Computed values

Nb4Mo (space group R-3m) was studied in HSE06, where its lowest ω_opt(Γ) (< 0 if imaginary) equals 166.6 cm⁻¹.
Within SevenNet-0 (machine-learned potential), ScCuOTe (space group R-3m) is found to have a c44 of 35.91 GPa, a Poisson's ratio from the Hill-averaged bulk and shear moduli of 0.362, a polycrystalline longitudinal sound velocity of 4.392 km/s, a transverse wave speed c_T in a polycrystalline solid of 2.041 km/s and an elastic-constant Debye temperature T_D of 263.9 K.
Within PBEsol, Co3Ni3GeSi5 (space group Pmm2) (-1.5% biaxial strain in the (001) plane, other dimensions held) is found to have a mean distance to the closest neighbouring atom of 2.321 Å, a shortest Ge nearest-neighbour distance of 2.326 Å and a longest center-to-vertex distance in the Ge coordination polyhedron of 2.821 Å.
Mg2SnHg2S5 (space group R3m, no. 160) was studied in r2SCAN, where its mean atomic volume equals 20.4 Å3/atom.
BaMgAuSi2 (space group I-4m2) was studied in AM05, where its enthalpy of formation equals -0.50 eV atom⁻¹.
Within HSE06, HgMgSeTe (space group Pmn21, no. 31) is found to have an enthalpy of formation of -0.78 eV atom⁻¹.
MgScRhPt (space group P-42m) was studied in MACE-MPA-0 (machine-learned potential), where its B_0 equals 131 GPa.
alpha-GeS (+1.8% [100]/[010] shear strain) was studied in rev-vdW-DF2, where its electron effective mass m* equals 0.26 m₀.
Within LDA, C3S8 (space group P-1, no. 2) (at a pressure of 4.5 GPa) is found to have a mean atomic volume of 15.9 Å3/atom. Experiment gives C3S8 (P-1) at ambient pressure a volume of 20.98 Å³/atom (diffraction).
Within PET-OMat-S (machine-learned potential), GeSi4C5 (space group Cm) is found to have an elastic-constant Debye temperature T_D of 1004 K.
Within HSE06, TaNbMo12 (space group R-3, no. 148) (+1.5% (0001) biaxial strain, out-of-plane dimension fixed) is found to have a calculated band gap of 0.00 eV.
Sc4TiCd5 (space group P4/mmm) (+0.5% biaxial strain in the (110) plane) was studied in PBEsol, where its average DOS within approximately ±0.2 eV of the Fermi level equals 1.099 states/eV per atom, its spin polarization near E_F equals -2.63 %, its maximum spin magnetic moment on a single atom equals 0.399 μ_B, its strain energy per atom equals 0.525 meV/atom and its average in-plane stress (σ_xx + σ_yy)/2 (tensile > 0) equals 0.821 GPa.